DFT results

ZrCuPb in P63/mmc, No. 194, +1.2% biaxial strain in the (0001) plane / PET-OMAD-S (machine-learned potential) / volume: 19.2 Å³/atom
alpha-Fe, +2.25% uniaxial strain along [110] / MEAM (force field) / volume: 11.9 Å³/atom [experiment: unstrained Fe (Im-3m): volume = 11.73 Å³/atom (diffraction)]
Ba2HfPbO6 in P4/mmm, No. 123, +0.75% biaxial strain in the (001) plane / PET-OMAD-S (machine-learned potential) / volume: 15.2 Å³/atom
ordered BaZr0.5Ti0.5O3 in Amm2, No. 38, +1% uniaxial strain along [100] / rigid-ion Morse (force field) (remark: doubtful) / volume: 13.9 Å³/atom